Calculated properties

compound, space group, system, experiment, method, atomic volume [Å³/atom]
AsSeF, P21/m, -, -, r2SCAN+D3(BJ), 22
Ti5InAl4, P4/mmm, -, -, vdW-DF3-opt2, 16
SiC2N4, "Pn-3m, cubic", 2 GPa, -, PET-OMAD-S (machine-learned potential), 21
ordered In0.25Al0.75P, "P-4m2, tetragonal", 1 GPa, -, PBEsol, 21
Sr3CaRu4P4, I4mm, -, -, HSE06, 24
Co4MoTi5, "P4/mmm, tetragonal", -0.75% biaxial strain parallel to (110), -, r²SCAN, 13
CdPbCaO2Br2, "Cm, monoclinic", -, -, r2SCAN+rVV10, 22
magnesium hexafluorotitanate (MgTiF6), "C2/m, monoclinic", -, -, PET-MAD-S 1.6 (machine-learned potential), 14
CaHf2Pt2, I4/mmm, -, -, HSEsol, 22
diplatinum silicide (Pt2Si), "Fm-3m, cubic", -, Pt2Si (I4/mmm): volume = 15.49 Å³/atom (diffraction), PBEsol, 15
GaAl2MoSc2, "C2/m, monoclinic", -, -, PBEsol, 17
ordered Ga0.75Al0.25N, "I-42m, tetragonal", +2.4% biaxial strain parallel to (001), -, GFN1-xTB (tight binding), 13
rock-salt thallium chloride, "Fm-3m, cubic", -, TlCl (Pm-3m): volume = 29.68 Å³/atom (diffraction), PET-OMAD-S (machine-learned potential), 32
Ir2RhSc, "P4/mmm, tetragonal", -, -, PBEsol, 15
Sc2As, "P4/nmm, tetragonal", -, -, optB86b-vdW, 20
MgAg2GeS2Te2, "Fmm2, orthorhombic", -, -, PET-OMat-S (machine-learned potential), 27
SnGe3S2Se2, "R3m, rhombohedral", -0.5% biaxial strain parallel to (0001), -, LDA, 21
B4AlSb3As2, "Imm2, orthorhombic", +0.75% uniaxial strain parallel to [001], -, PBEsol, 18
2H-CuAlO2, P63/mmc, -1.5% uniaxial strain along [1-100], unstrained CuAlO2 (P63/mmc): volume = 9.99 Å³/atom (diffraction), LDA, 10
barium sulfide (BaS), "R3m, rhombohedral", -, BaS (Fm-3m): volume = 32.58 Å³/atom (diffraction), AM05, 32
BiSc3As4O16, "P2, monoclinic", -, -, SevenNet-0 (machine-learned potential), 12
Zn2Hg2CdTe5, "R3m, rhombohedral", -, -, PET-OMAD-S (machine-learned potential), 32
ScGd3C, "Pm-3m, cubic", -, -, MACE-MPA-0 (machine-learned potential), 25
ZnCuAs, "P63mc, hexagonal", -, -, HSEsol, 17
BiFr2P2, "Fmmm, orthorhombic", -, -, PET-MAD-S 1.6 (machine-learned potential), 44
ordered Hg0.25Zn0.75S, "Cm, monoclinic", 1 GPa, -, HSE06, 21
ordered In0.5Al0.5P, "P3m1, trigonal", -, -, PBEsol+D3(BJ), 23
RuNaF6, "P312, trigonal", -, -, LDA, 13
AuBa2P, "R3m, rhombohedral", -, -, optB88-vdW, 36
KBaBiI6, P312, -, -, LDA, 46
silver antimonate (AgSbO3), "C2/m, monoclinic", -, "AgSbO3 (Fd-3m): volume = 13.44 Å³/atom (298 K, diffraction)", LDA, 13
PdCu4Au, "F-43m, cubic", -, -, LDA, 12